DFT results

compound & space group & system & experiment & functional & remark & result \\
\hline
(110)-oriented Al$_{2}$Nb$_{3}$ surface & I4/mmm & - & - & r2SCAN meta-GGA & - & surface formation energy 1.83 J/m² \\
Al2VO5 & Cmcm & (011) surface & - & r²SCAN+rVV10 & - & vacuum work function 4.64 eV \\
(130)-oriented Ir$_{5}$Fe surface & Cmmm & - & - & r²SCAN+rVV10 & - & surface formation energy 3.37 J/m² \\
Ni6SnTe2 & I4mm & - & - & r2SCAN meta-GGA & the magnetic order is undecided & maximum local magnetic moment 0.14 Bohr magnetons; net magnetization 0.02 T; absolute spin polarisation at the Fermi level 12 %; energy gain of the FM state over the most stable alternative spin configuration 0.0 meV per magnetic atom \\
CdCu$_{2}$GeTe$_{2}$S$_{2}$ & C2 & - & - & r2SCAN meta-GGA & - & formation energy per atom -0.35 eV atom⁻¹ \\
Al$_{3}$YN$_{4}$ & P-43m & - & - & r2SCAN meta-GGA & - & formation energy per atom -1.41 eV atom⁻¹ \\
(100)-oriented MgAg$_{2}$GeO$_{4}$ surface & I-4 & - & - & r2SCAN meta-GGA & - & surface formation energy 1.00 J/m² \\
TaMg$_{2}$N$_{3}$ & C2/c & - & - & r2SCAN meta-GGA & - & ρ 6.14 g cm⁻³; E$_{coh}$ per atom 5.61 eV atom⁻¹ \\
Sn$_{3}$BaS$_{4}$ & Pm & - & - & r²SCAN+rVV10 & - & rigidity modulus 23 GPa; Young's modulus 57 GPa \\
LaNiAl6 & P4/mmm & - & - & r2SCAN meta-GGA & - & magnetic moment per atom 0.00 μB/atom \\
Mg$_{2}$BaSi$_{2}$O$_{7}$ & C2/c & - & - & diffusion Monte Carlo on cohesion (with LDA's fixed nodes, against r²SCAN) & - & DMC correction to the cohesive energy -0.05 eV atom⁻¹ \\
berlinite-type gallium orthophosphate & - & - & density 3.567 g/cm³ (trigonal) & r2SCAN meta-GGA & - & ρ 3.55 g cm⁻³; ΔE vs. competing phases -60 meV atom⁻¹; E$_{coh}$ per atom 5.24 eV atom⁻¹ \\
PtBaSi$_{3}$ & I4mm & - & - & r2SCAN meta-GGA & - & rigidity modulus 58 GPa; Young's modulus 145 GPa \\
wurtzite zinc sulphide & - & - & band gap 3.91 eV (2H, 2 K, gap at Gamma) & HSE06 hybrid DFT & - & calculated minimum direct energy gap 3.44 eV \\
layered perovskite Ti$_{2}$Ca$_{3}$O$_{7}$ & - & - & density 3.75 g/cm³ (annealed at 1200 C) & r2SCAN meta-GGA & - & ρ 3.82 g cm⁻³; ΔE vs. competing phases 11 meV atom⁻¹; E$_{coh}$ per atom 6.35 eV atom⁻¹ \\
In$_{3}$PdNa$_{3}$O$_{8}$ & R-3m & - & - & r2SCAN meta-GGA & - & magnetic moment per atom 0.00 μB/atom \\
ScHBr2 & Immm & - & - & diffusion Monte Carlo on cohesion (with LDA's fixed nodes) & - & DMC cohesive energy 3.71 eV atom⁻¹ \\
ordered InSb$_{0.5}$As$_{0.5}$ & P-4m2 & - & - & r²SCAN+rVV10 & - & ρ 5.65 g cm⁻³; ΔE vs. competing phases 23 meV atom⁻¹; E$_{coh}$ per atom 3.05 eV atom⁻¹; Fermi-level density of states 0.00 per eV per atom \\
(11-22)-oriented NiMn$_{3}$Nb$_{2}$ surface & P6$_{3}$/mmc & - & - & r2SCAN meta-GGA & - & surface formation energy 2.23 J/m² \\
Sn$_{2}$Bi$_{2}$S$_{5}$ & P-3m1 & - & - & r²SCAN+rVV10 & - & formation energy per atom -0.43 eV atom⁻¹ \\
Bi$_{2}$LaO$_{4}$Br & P2$_{1}$/c & start: HSE06 & - & derived from G0W0@HSE06 & - & one-shot GW bandgap correction ΔE$_{g}$ on top of HSE06 0.69 eV \\
AlGa$_{2}$InO$_{6}$ & P-1 & - & - & r2SCAN meta-GGA & - & compression modulus 170 GPa \\
VCuO$_{3}$ & C2/c & - & - & r²SCAN+rVV10 & - & lowest zone-center optical phonon frequency 3 cm-1; ω$_{max}$(Γ) with LO–TO splitting 922 cm-1 \\
CaIrO3-type aluminum oxide & - & - & - & AFQMC on cohesion (against r²SCAN) & - & change in cohesive energy on going from DFT to auxiliary-field QMC -0.01 eV atom⁻¹ \\
Al$_{5}$Ag$_{4}$Ca$_{3}$Si$_{2}$ & Immm & - & - & r2SCAN meta-GGA & - & ρ 4.48 g cm⁻³; E$_{coh}$ per atom 3.42 eV atom⁻¹; Fermi-level density of states 0.311 per eV per atom \\
AlFe$_{3}$C & R-3m & - & - & r2SCAN meta-GGA & - & rigidity modulus 83 GPa; Young's modulus 212 GPa \\
MgP4 & P21/c & - & - & HSE06 hybrid DFT & - & calculated minimum direct energy gap 1.33 eV \\
CuHf$_{4}$Si$_{4}$ & C2/m & - & volume 16.43 Å³/atom (296 K, diffraction) & r2SCAN meta-GGA & - & V/N 16.3 Å³/atom \\
ThCo2Ni3 & Cmmm & - & - & r²SCAN+DMFT at 600 K with a fixed double counting & - & minimum of the magnetic-ion character at the VBM and at the CBM (DMFT, 0 if gapless or if the gap is set by a wide band) 0.00 %; average long-lived magnetic moment of the Co atoms from DMFT 0.47 Bohr magnetons \\
ScNi$_{4}$Cu$_{3}$O$_{12}$ & Im-3 & - & - & r2SCAN meta-GGA & - & magnetic moment per atom 0.20 μB/atom \\
Be$_{2}$MgSe$_{3}$ & Cmc2$_{1}$ & - & - & derived from diffusion Monte Carlo on cohesion (with LDA's fixed nodes) and from the RPA on formation and cohesion (on r²SCAN's orbitals) & - & cohesive-energy deficit in the random-phase approximation (RPA) 0.18 eV atom⁻¹ \\
Al$_{2}$MgTe$_{4}$ & I-4 & - & - & derived from diffusion Monte Carlo on cohesion (with LDA's fixed nodes) and from the RPA on formation and cohesion (on r²SCAN's orbitals) & - & cohesive-energy deficit in the random-phase approximation (RPA) 0.23 eV atom⁻¹ \\